Simulation summary

## trigonal mercury(II) chloride (HgCl₂) in No. 156
optB88-vdW results
cell volume per atom: 25.8 Å^3/atom
experiment: HgCl2 (Pnma): volume = 27.37 Å³/atom (diffraction)